DFT results

Ba$_{2}$PbAs$_{2}$O$_{8}$ (space group P1, #1); HSE06@PBE; calculated bandgap 5.0 eV
B2NP (space group P3m1), (11-20) surface, 4.3 Å film; HSE06@PBE; calculated bandgap 1.0 eV
α-arsenic(III) telluride (space group C2/m, #12), two-dimensional (2D) nanosheet, number of layers: 1; DFT (r2SCAN); calculated bandgap 0.7 eV; vs measured: bulk As2Te3 (monoclinic, C2/m): band gap = 1.0 eV (0 K)
zinc metasilicate(001) slab (space group C2/m, #12), slab thickness = 11.0 Å; HSE06@PBE; calculated bandgap 4.8 eV
boron subphosphide (space group R-3m, #166); hybrid DFT (HSE06); calculated bandgap 3.2 eV; vs measured: band gap = 3.3 eV (300 K, indirect)
WSeTe (space group P63mc); HSE06@PBE; calculated bandgap 1.2 eV
orthorhombic distrontium silicide(010) slab, slab thickness = 7.7 Å; HSEsol; calculated bandgap 0.3 eV
ordered In$_{0.5}$Ga$_{0.5}$Se (space group Pmn2$_{1}$, #31), two-dimensional (2D) nanosheet, 2 ML; HSE06@PBE; calculated bandgap 1.8 eV
Si$_{2}$CGe(11-20) slab (space group P3m1, #156), slab thickness = 6.9 Å; DFT (LDA) (remark: doubtful: the gap is so narrow that the bands may be crossed or inverted); calculated bandgap 0.1 eV
tuite (Ca$_{3}$P$_{2}$O$_{8}$); PBE+D3(BJ); calculated bandgap 5.6 eV
Bi$_{5}$SbTe$_{2}$Se$_{7}$, two-dimensional (2D) nanosheet; hybrid DFT (HSE06); calculated bandgap 1.2 eV
ZnCdV$_{2}$O$_{7}$ (space group C2, #5); PBE+U; calculated bandgap 2.6 eV
hexagonal cadmium selenide(11-20) slab, slab thickness = 4.3 Å; HSE06@PBE; calculated bandgap 3.0 eV; vs measured: bulk CdSe (P63mc): band gap = 1.7 eV (300 K)
ordered Cd$_{0.5}$Zn$_{0.5}$Se (space group R3m, #160); HSE06@PBE; calculated bandgap 1.6 eV; vs measured: Cd0.5Zn0.5Se (alloy, F-43m): band gap = 2.1 eV (experimental value quoted from Adachi's 2009 compilation)
MoIr(11-20) slab (space group P-6m2, #187), slab thickness = 8.2 Å; DFT-PBEsol; calculated bandgap 0.0 eV; vs measured: bulk MoIr (Pmma): band gap = 0 eV (a metal, no gap)
ordered PbS$_{0.5}$Se$_{0.5}$ (space group P3m1, #156); hybrid DFT (HSE06); calculated bandgap 0.3 eV; vs measured: PbS0.5Se0.5 (alloy, Fm-3m): band gap = 0.33 eV (300 K)
hexagonal Li3P (space group P63/mmc), (11-20) surface, 10.6 Å film; HSE06@PBE; calculated bandgap 1.6 eV
ordered In$_{0.25}$Ga$_{0.75}$Se$_{0.5}$S$_{0.5}$ (space group Pm, #6), two-dimensional (2D) nanosheet, number of layers: 1; PBE+D3(BJ); calculated bandgap 2.0 eV
BiSb$_{3}$Se$_{3}$Te$_{3}$ (space group Cm, #8), two-dimensional (2D) nanosheet, number of layers: 1; PBEsol+D3(BJ); calculated bandgap 0.8 eV
In2S3 (space group R-3c), (0001) surface, 11.7 Å film; DFT-PBEsol; calculated bandgap 0.8 eV; vs measured: bulk In2S3 (I41/amd): band gap = 2.1 eV
IGZO(11-20) slab (space group R3m, #160), slab thickness = 6.7 Å; r2SCAN+rVV10; calculated bandgap 2.1 eV; vs measured: bulk InGaZnO4 (R-3m): band gap = 3.27 eV (powder, optical gap)
ordered GeS$_{0.5}$Se$_{0.5}$ (space group Pmc2$_{1}$, #26), two-dimensional (2D) nanosheet, 2 ML; HSE06@PBE; calculated bandgap 1.7 eV; vs measured: bulk GeS0.5Se0.5 (alloy, Pnma): band gap = 1.38 eV (polarised absorption and photoreflectance)
In$_{5}$GaSb$_{6}$ (space group Cm, #8); r2SCANh; calculated bandgap 0.3 eV
Ge$_{2}$Bi$_{2}$Te$_{5}$ (space group Cm, #8); PBE0 (remark: doubtful); calculated bandgap 1.5 eV
karrooite (magnesium dititanate), (001) face, slab thickness = 9.9 Å; DFT (LDA); calculated bandgap 2.2 eV; vs measured: bulk MgTi2O5 (Cmcm): band gap = 3.6 eV (298 K)
KAgSiO3 (space group C2/c), (001) surface, 7.5 Å film; DFT (r2SCAN); calculated bandgap 2.7 eV
Ti$_{3}$TaNb$_{2}$C$_{6}$ (space group P2/m, #10); DFT-PBEsol; calculated bandgap 0.0 eV
α-tin(II) selenide (space group Pnma, #62), two-dimensional (2D) nanosheet, 3 ML; r2SCAN+rVV10; calculated bandgap 1.1 eV; vs measured: SnSe (alpha phase monolayer, staggered black-phosphorus type, Pnma): band gap = 2.12 eV (monolayer, film, 4.2 K, scanning tunneling spectroscopy)
FePdSn$_{2}$Pb$_{2}$ (space group C2, #5); DFT-PBEsol; calculated bandgap 0.0 eV
ordered Ga$_{0.2}$Al$_{0.8}$As$_{0.6}$Sb$_{0.4}$(11-20) slab (space group R3m, #160), slab thickness = 8.3 Å; hybrid DFT (HSE06); calculated bandgap 1.5 eV
KInTe$_{2}$ (space group I4/mcm, #140); GW (G0W0 from PBE); calculated bandgap 1.7 eV
Na$_{3}$AlGeSe(010) slab (space group Ima2, #46), slab thickness = 13.8 Å; HSE06@PBE; calculated bandgap 1.0 eV